A-site-ordered perovskite CaCu3Ru4O12: theory against experiment

Debye temperature. Calculations give 589 K with DFT-r2SCAN. Experiment gives 519 K (polycrystal, calorimetric, T³ term of the heat capacity) and 451 K (polycrystal, calorimetric, C = γT + βT³ fit above 2 K).

Lattice constant a. Calculations give 7.466 Å with DFT-PBE. Measurements give 7.41 Å, 7.421 Å (295 K, powder X-ray diffraction) and 7.43 Å (cubic A-site ordered quadruple perovskite).

Volume. Calculations give 10.53 Å³/atom with MACE-MPA-0 (machine-learned potential), 10.18 Å³/atom with DFT-r2SCAN, 10.49 Å³/atom with SevenNet-l3i5 (machine-learned potential), 9.96 Å³/atom with DFT-PBEsol and 10.41 Å³/atom with DFT-PBE. Experiment gives 10.25 Å³/atom (diffraction).